1. CaCuN in P4/mmm: DFT (r2SCAN) mean atomic volume 15.3 Å³ per atom
2. Na₃YI₆ in #146: r²SCAN+rVV10 mean atomic volume 37.7 Å³ per atom
3. Y₃Zr₂Sn₃Si in #193: DFT (r2SCAN) mean atomic volume 24.2 Å³ per atom
4. Ge4Te3I2 in Cm: r²SCAN+rVV10 mean atomic volume 29.9 Å³ per atom
5. Y2IO6Cl in P21212: DFT (r2SCAN) mean atomic volume 14.5 Å³ per atom
6. LiSrGa in #187: DFT (PBE) mean atomic volume 27.5 Å³ per atom
7. bismuth tantalate in #13: r²SCAN+rVV10 mean atomic volume 13.2 Å³ per atom [observed: BiTaO4 (Pnna): volume = 13.72 Å³/atom (diffraction)]
8. CdIBr in #59: r²SCAN+D4 mean atomic volume 37.2 Å³ per atom
9. LaNi₅Sb₃ in #63: DFT (PBEsol) mean atomic volume 17.2 Å³ per atom
10. Ba₄HgBi₂ in #140: r²SCAN+rVV10 mean atomic volume 42.3 Å³ per atom
11. Tc₄Ru in #164: r²SCAN+rVV10 mean atomic volume 14.0 Å³ per atom
12. K₂MgZnP₂ in #72: r²SCAN+rVV10 mean atomic volume 23.2 Å³ per atom
13. uranyl sulfate in #220: DFT (r2SCAN) mean atomic volume 15.3 Å³ per atom [observed: UO2(SO4) (P21/c): volume = 15.08 Å³/atom (diffraction)]
14. TbNi₂Sn in #225: DFT (r2SCAN) mean atomic volume 16.7 Å³ per atom
15. ordered BiI₀.₅Br₀.₅ in #12: r²SCAN+D4 mean atomic volume 38.0 Å³ per atom
16. BaSn₂As₂ in #166: rev-vdW-DF2 mean atomic volume 29.8 Å³ per atom
17. Ga₅As₂PS₃ in #25: DFT (r2SCAN) mean atomic volume 22.3 Å³ per atom
18. Li₂AgSn₂ in #141: DFT (r2SCAN) mean atomic volume 21.6 Å³ per atom
19. PbBi₂Po₄ in #166: optB86b-vdW mean atomic volume 36.4 Å³ per atom
20. Bi2CdTiO6 in R3: hybrid DFT (HSE06) mean atomic volume 14.0 Å³ per atom
21. KGaSnO4 in Pmc21: DFT (r2SCAN) mean atomic volume 12.0 Å³ per atom
22. NaCaSbTe₃ in #161: DFT (r2SCAN) mean atomic volume 32.9 Å³ per atom
23. Li₃IrH in #187: DFT (r2SCAN) mean atomic volume 11.3 Å³ per atom
24. wurtzite-stannite Ag₂ZnGeS₄: r²SCAN+rVV10 mean atomic volume 21.1 Å³ per atom